First-principles data

ZnAl2O4 spinel, +2.4% (001) biaxial strain
functional: DFT-PBEsol
energy relative to the unstrained cell: 8.841 meV/atom
mean in-plane stress, positive in tension: 6.242 GPa

VNiTa2Si2 [Amm2, #38], at a pressure of 6 GPa
functional: DFT (LDA)
lattice constant a: 4.166 Å
lattice constant b: 3.349 Å
lattice constant c: 11.43 Å
density: 10.99 g/cm³
mean distance to the nearest neighbour: 2.449 Å
mean distance from the Ni site to its 2 nearest neighbours: 2.399 Å

ScAlO3 [R3c, #161]
functional: SevenNet-0 (machine-learned potential)
volume: 10 Å³/atom
experimental value: ScAlO3 (Pnma): volume = 9.30 Å³/atom (293 K, diffraction)

Os [P63/mmc, #194]
functional: DFT-PBEsol
density of states within about 0.2 eV of the Fermi level: 0.570 states/eV per atom
mean Fermi velocity: 8.018 10⁵ m/s

ordered Ga0.5Al0.5As0.75Sb0.25 [Pm, #6]
functional: MACE-MPA-0 (machine-learned potential)
elastic Debye temperature: 295.3 K

In [P6/mmm, #191]
functional: PET-OMAD-S (machine-learned potential)
volume: 26 Å³/atom
experimental value: In (I4/mmm): volume = 26.02 Å³/atom (diffraction)

PtPdGeSi [Pmn21, #31]
functional: DFT-PBE
volume: 16 Å³/atom

CuBiO2 [P4mm, #99]
functional: vdW-DF2
remark: doubtful: it includes the strain energy of another functional's geometry
formation energy: -0.9 eV/atom

SnCdSe2 [P4/mmm, #123]
functional: PBEsol+D3(BJ)
lowest optical phonon at the zone centre (negative if imaginary): 42.59 cm⁻¹

In5PAs4 [I-4m2]
functional: DFT-HSE06
calculated smallest direct gap: 0.304 eV

KAg2PS4 [I-42m, #121]
functional: PET-OMat-S (machine-learned potential)
formation energy: -0.5 eV/atom

3R-MoSSe [R3m, #160], uniaxially strained by -2% along [11-20]
functional: rev-vdW-DF2
calculated band gap: 0.8 eV
experimental value: MoSSe (P3m1): optical gap = 1.68 eV (film, 1 layer, photoluminescence)

YAg3C [Pm-3m, #221]
functional: DFT (LDA)
density of states within about 0.2 eV of the Fermi level: 0.743 states/eV per atom
shear modulus (Hill average): 27.50 GPa
Young's modulus (Hill average): 77.07 GPa
elastic constant C11: 171.4 GPa
elastic constant C12: 109.7 GPa
elastic constant C44: 25.45 GPa

rhombohedral LaGaO3 [R-3c], +1.5% uniaxial strain along [0001], other dimensions held
functional: DFT (LDA)
mean electron effective mass: 0.46 m_e

CdSn3O4 [Cm, #8]
functional: HSE06@PBE
calculated band gap: 1.5 eV

CuPdNiZn [F-43m, #216]
functional: DFT-PBE
remark: doubtful
density of states within about 0.2 eV of the Fermi level: 0.242 states/eV per atom